cesium hexafluoroaurate (R3̄m) by PBE0-1/3+SOC (remark: without LO-TO splitting) => highest Γ-point phonon frequency 656 cm⁻¹; vs measured: CsAuF6 (R-3): highest zone-centre phonon 640 cm⁻¹ (powder, infrared absorption)
ordered Hf₀.₅Zr₀.₅Rh₂ (F4̄3m) by GGA-PBEsol (remark: without LO-TO splitting) => highest Γ-point phonon frequency 321 cm⁻¹
MnCuGa (P63/mmc), +1.6% biaxial strain in the (11-20) plane by SevenNet-l3i5 (machine-learned potential) (remark: without LO-TO splitting) => highest Γ-point phonon frequency 233 cm⁻¹
Hf2ZrTi3N6 (C2/m), at 12 GPa by GGA-PBEsol (remark: without LO-TO splitting) => highest Γ-point phonon frequency 595 cm⁻¹
SrCdAsI (R3̄m), biaxially strained by -1% in the (0001) plane by rVV10 (remark: without LO-TO splitting) => highest Γ-point phonon frequency 173 cm⁻¹
In2AlN3 (P3m1) by r2SCAN meta-GGA (remark: without LO-TO splitting) => highest Γ-point phonon frequency 756 cm⁻¹
ordered Sc₀.₅In₀.₅WN₃ (Pm), biaxially strained by -1% in the (100) plane by HSE06 hybrid DFT (remark: without LO-TO splitting) => highest Γ-point phonon frequency 1010 cm⁻¹
Fr2Cs3RbH6 (Cm) by r2SCAN meta-GGA (remark: without LO-TO splitting) => highest Γ-point phonon frequency 715 cm⁻¹
LaAu₂Zn₂ (I4/mmm), uniaxial strain ∥ [001]: +0.5% by GGA-PBEsol (remark: without LO-TO splitting) => highest Γ-point phonon frequency 165 cm⁻¹
strontium aluminum tantalate (Fm3̄m), using the Ba₂AlTaO₆ cell parameters by GGA-PBEsol (remark: without LO-TO splitting) => highest Γ-point phonon frequency 785 cm⁻¹
zinc-blende mercury telluride, -4.5% biaxial strain parallel to (001), zero out-of-plane strain by r2SCAN meta-GGA (remark: without LO-TO splitting) => highest Γ-point phonon frequency 129 cm⁻¹; vs measured: HgTe (zinc blende, F-43m): highest zone-centre phonon 116 cm⁻¹ (film, 1.5 K, resonant Raman scattering)
In3Al2AsSb4 (R3m), -1% biaxial strain in the (0001) plane by r2SCAN meta-GGA (remark: without LO-TO splitting) => highest Γ-point phonon frequency 353 cm⁻¹
Fe₂InB₂ (Cmmm), using the Fe₂AlB₂ cell parameters by r2SCAN meta-GGA (remark: without LO-TO splitting) => highest Γ-point phonon frequency 1018 cm⁻¹
CuAl2-type iron digermanide, biaxially strained by +0.8% in the (110) plane by GGA-PBEsol (remark: without LO-TO splitting) => highest Γ-point phonon frequency 300 cm⁻¹
platinum ditelluride (P3̄m1) by rVV10 (remark: without LO-TO splitting) => highest Γ-point phonon frequency 155 cm⁻¹
CoPtF₆ (R3̄), under an applied pressure of 3 GPa by r2SCAN meta-GGA (remark: without LO-TO splitting) => highest Γ-point phonon frequency 572 cm⁻¹
Pt₃Ag₂Cu (P3̄m1) by PET-OMAD-S (machine-learned potential) (remark: without LO-TO splitting) => highest Γ-point phonon frequency 235 cm⁻¹
AuAlS₂ (I4̄2d) by SevenNet-l3i5 (machine-learned potential) (remark: without LO-TO splitting) => highest Γ-point phonon frequency 405 cm⁻¹
Cd₂HgBe₂Te₅ (R3m) by r2SCAN meta-GGA (remark: without LO-TO splitting) => highest Γ-point phonon frequency 468 cm⁻¹
LaTi₂Zn₄ (I4/mmm) by PET-OMat-S (machine-learned potential) (remark: without LO-TO splitting) => highest Γ-point phonon frequency 238 cm⁻¹
strontium peroxide (Immm), using the CaO₂ cell parameters by optB88-vdW (remark: without LO-TO splitting) => highest Γ-point phonon frequency 885 cm⁻¹; vs measured: unstrained SrO2 (I4/mmm): highest zone-centre phonon 865 cm⁻¹ (powder, Raman)
Ta₂TiSi₂C₅ (P3m1), biaxially strained by -3% in the (112̄0) plane by PET-OMAD-S (machine-learned potential) (remark: without LO-TO splitting) => highest Γ-point phonon frequency 830 cm⁻¹
PbGe₇ (R3) by GFN1-xTB (tight binding) (remark: without LO-TO splitting) => highest Γ-point phonon frequency 220 cm⁻¹
Mg3Zn2Se2Te3 (R3m) by GGA-PBEsol (remark: without LO-TO splitting) => highest Γ-point phonon frequency 317 cm⁻¹
BeCd₅S₄Se₂ (Cm) by GGA-PBEsol (remark: without LO-TO splitting) => highest Γ-point phonon frequency 477 cm⁻¹
ZrVB4 (Immm) by GGA-PBEsol (remark: without LO-TO splitting) => highest Γ-point phonon frequency 875 cm⁻¹
Zr₂GeC (R3m) by r2SCAN meta-GGA (remark: without LO-TO splitting) => highest Γ-point phonon frequency 557 cm⁻¹
Li₃TaS₃Te (R3m) by SevenNet-0 (machine-learned potential) (remark: without LO-TO splitting) => highest Γ-point phonon frequency 426 cm⁻¹
In4AlN5 (I-4m2) by r2SCAN meta-GGA (remark: without LO-TO splitting) => highest Γ-point phonon frequency 661 cm⁻¹
Sc2ZrTiCu8 (I4/mmm) by r2SCAN meta-GGA (remark: without LO-TO splitting) => highest Γ-point phonon frequency 281 cm⁻¹
TiSn3S8 (R-3m) by GGA-PBEsol (remark: without LO-TO splitting) => highest Γ-point phonon frequency 329 cm⁻¹
La₂Ge₂S (R3̄m) by r2SCAN meta-GGA (remark: without LO-TO splitting) => highest Γ-point phonon frequency 223 cm⁻¹